Simulation summary

TaTiN2 in Imm2 was studied in DFT-r2SCAN, where its D(E) averaged from about 0.2 eV below to about 0.2 eV above E_F equals 0.668 states/eV per atom and its mean Fermi velocity ⟨v_F⟩ equals 2.497 10⁵ m/s.
wurtzite LiI was studied in DFT-r2SCAN, where its volume equals 33.3 A^3/atom. In experiments on LiI (Fm-3m), the volume is 27.00 Å³/atom (diffraction).
spinel CdGa2O4 in Fd-3m (+0.5% biaxial strain in the (001) plane) was studied in MACE-MPA-0 (machine-learned potential), where its volume equals 11.9 A^3/atom.
Within DFT-PBE, HfTi6C7 in R-3m (at 8 GPa) is found to have a lattice parameter a of 3.072 angstrom, a c-axis lattice parameter of 52.50 angstrom, a density of 6.384 g/cm³, a mean nearest-neighbour distance of 2.164 angstrom, a shortest Ti nearest-neighbour distance of 2.157 angstrom and a maximum first-shell bond length around titanium of 2.158 angstrom.
Within PBE+D3, Al4Sb3P in P-43m (+3% uniaxial strain along [111]) is found to have an electron effective mass m* of 0.20 mₑ.
Within DFT-PBE, ScNbO4 in P-4m2 (remark: doubtful) is found to have an electron effective mass m* of 0.64 mₑ.
Within DFT-r2SCAN, C7Sn in P3m1 is found to have an enthalpy of formation of 0.94 eV/atom.
Nb6As5P in C2 (+2% biaxial strain in the (001) plane) was studied in DFT-PBEsol, where its lattice parameter a equals 4.937 angstrom, its unit-cell parameter b equals 11.76 angstrom, its c-axis lattice parameter equals 7.609 angstrom, its density equals 7.653 g/cm³, its mean nearest-neighbour distance equals 2.575 angstrom and its shortest As nearest-neighbour distance equals 2.580 angstrom.
Within DFT-PBE, BaSrFe4Se6 in Amm2 (spins alternating (001) planes) is found to have a lattice parameter a of 5.336 angstrom, a unit-cell parameter b of 9.003 angstrom, a c-axis lattice parameter of 12.27 angstrom, a density of 5.196 g/cm³ and a mean nearest-neighbour distance of 2.577 angstrom.
Within DFT-PBEsol, LaSbFe2O6 in R32 is found to have a density of 7.044 g/cm³, a mean nearest-neighbour distance of 2.017 angstrom, a lattice parameter a of 5.432 angstrom, a c-axis lattice parameter of 12.96 angstrom and an average distance from the Sb site to its 3 nearest neighbors of 2.278 angstrom.
Au2ZnSiS4 in I-42m (at 4 GPa) was studied in DFT-r2SCAN, where its lattice parameter a equals 5.188 angstrom, its c-axis lattice parameter equals 11.61 angstrom, its density equals 6.543 g/cm³, its mean nearest-neighbour distance equals 2.237 angstrom, its shortest Zn nearest-neighbour distance equals 2.317 angstrom and its maximum first-shell bond length around zinc equals 2.317 angstrom.
VNbN2 in P-6m2 (+1% biaxial strain in the (11-20) plane) was studied in DFT-PBEsol, where its total DOS at the Fermi energy equals 0.304 states/eV per atom and its mean Fermi velocity ⟨v_F⟩ equals 3.131 10⁵ m/s.
Within DFT-PBE, Al3Ga3WO12 in R3 (at 9 GPa) is found to have a volume of 9.5 A^3/atom.
Within DFT-r2SCAN, W4PtSi7 in Amm2 (at 4 GPa) is found to have a lattice parameter a of 9.127 angstrom, a unit-cell parameter b of 4.516 angstrom, a c-axis lattice parameter of 7.933 angstrom, a density of 11.45 g/cm³, a mean nearest-neighbour distance of 2.573 angstrom and an average distance from the Pt site to its 10 nearest neighbors of 2.644 angstrom.
Cd4Zn2S5Te in P3m1 (at 2 GPa) was studied in Stillinger-Weber (force field), where its volume equals 23.9 A^3/atom.
A free-standing 2D crystal of SnAsSe3 (+1.2% uniaxial strain in its plane, at right angles to a shortest lattice vector) was studied in DFT-PBEsol, where its mean nearest-neighbour distance equals 2.483 angstrom, its vertical height h between the lowest and highest atoms equals 3.554 angstrom, its shortest Se nearest-neighbour distance equals 2.378 angstrom, its maximum first-shell bond length around selenium equals 2.389 angstrom and its in-plane transverse strain equals -0.854 %.